DFT results

## bismuthinite (bismuth(III) sulfide)
CAM-B3LYP results
computed minimum direct band gap: 4.563 eV
experiment: Bi2S3 (Pnma): smallest direct gap 1.7 eV (electrodeposited film)

## FeSbTe (space group P21/c)
HSE06 hybrid DFT results
computed minimum direct band gap: 1.079 eV
hole effective mass m<sub>h</sub>* harmonically averaged over directions: 0.434 m₀

## Mg<sub>6</sub>Zn<sub>3</sub>HgS<sub>2</sub>Te<sub>8</sub> (space group Cm, #8)
PBEsol+D3 results
computed minimum direct band gap: 0.733 eV

## Sn<sub>4</sub>S<sub>3</sub>Se (space group Amm2, #38), at 1.5 gigapascals
vdW-DF3-opt2 results
remark: doubtful: the gap is so narrow that the bands may be crossed or inverted
computed minimum direct band gap: 0.540 eV
experiment: SnS0.75Se0.25 (alloy, orthorhombic, Pnma): smallest direct gap 1.2 eV (film, UV-Vis transmission)

## Ba<sub>3</sub>SrPd<sub>4</sub>Te<sub>4</sub> (space group C2, #5)
optB88-vdW results
computed minimum direct band gap: 0.310 eV

## C6H6O4 (space group P21)
r2SCANh results
computed minimum direct band gap: 4.469 eV

## AlGeNO2 (space group Imma)
M05 results
computed minimum direct band gap: 1.912 eV

## PtSSe (space group P63mc), on the lattice of HfSSe
revPBE0 results
computed minimum direct band gap: 2.518 eV

## CdSn<sub>2</sub>O<sub>2</sub>Cl<sub>2</sub> (space group C2/m, #12)
DD-r2SCANH results
computed minimum direct band gap: 3.725 eV

## Cd<sub>5</sub>PbS<sub>3</sub>Se<sub>3</sub> (space group P3m1, #156)
HSE06@PBE results
computed minimum direct band gap: 1.698 eV

## Ca<sub>3</sub>SiO (space group Imma, #74), ε_[100] = -1%, uniaxial
HSEsol results
computed minimum direct band gap: 0.524 eV
experiment: unstrained Ca3SiO (Imma): band gap 0.87 eV (powder, diffuse reflectance)

## C<sub>4</sub>H<sub>5</sub>N<sub>3</sub>O<sub>2</sub> (space group P1, #1), ε_[100] = +1.5%, uniaxial
rVV10 results
computed minimum direct band gap: 1.989 eV